Simulation summary

hybrid DFT (HSE06) run on SiO2 [P21/c] finished: calculated minimum direct band gap = 7.57 eV, calculated fundamental gap including spin–orbit effects = 7.56 eV [measured: SiO2 (P42/mnm): optical gap 8.75 eV (single crystal, 290 K, optical absorption threshold); SiO2 (phase not stated): band gap 8.8 eV (approximate value)]
r²SCAN+rVV10 run on C14H8Mn2N2O10 [P21/c] finished: electron effective mass along [010] = 2.2 mₑ, electron effective mass m* along a direction tilted 18° from the reciprocal axis a* = 21 mₑ
DFT (r2SCAN) run on Pa2H2SeS [P-3m1] finished: electric field gradient V_zz at S = 0.23 ×10²¹ V/m², electric field gradient asymmetry η at the sulfur nucleus = 0.00, abs(C_Q) for S = 0.381 MHz, position of the highest-frequency peak in the sulfur NQR spectrum = 0.190 MHz
r²SCAN+rVV10 run on C19H20O4 [P1] finished: second-order elastic constant C11 = 18.8 GPa, second-order elastic constant C12 = 7.4 GPa, second-order elastic constant C13 = 7.8 GPa, second-order elastic constant C22 = 27.0 GPa, second-order elastic constant C23 = 13.1 GPa, second-order elastic constant C33 = 25.2 GPa
r²SCAN+U run on Ba2PbNpO6 [C2/m] finished: calculated band-gap energy = 2.17 eV
DFT (r2SCAN) run on LaRhPdSnSb [P4/nmm] finished: 5d orbital population per La atom (occupied states) = 2.1, mean energy of the filled lanthanum 5d states measured from the Fermi level = -2.34 eV, 4f orbital population per La atom (occupied states) = 0.2, mean energy of the filled lanthanum 4f states measured from the Fermi level = -1.83 eV, 4d orbital population per Rh atom (occupied states) = 8.4, mean energy of the filled rhodium 4d states measured from the Fermi level = -2.64 eV
DFT (r2SCAN) run on Y2Cu2Al [Immm] finished: calculated band-gap energy = 0.00 eV
r²SCAN+U run on Na3Co(CO3)2Cl [Fd-3] finished: 3d orbital population per Co atom (occupied states) = 7.2, DOS-weighted average of E − E_VBM over occupied Co 3d states = -2.51 eV, 2p orbital population per C atom (occupied states) = 1.4, DOS-weighted average of E − E_VBM over occupied C 2p states = -6.46 eV, 2p orbital population per O atom (occupied states) = 4.9, DOS-weighted average of E − E_VBM over occupied O 2p states = -3.58 eV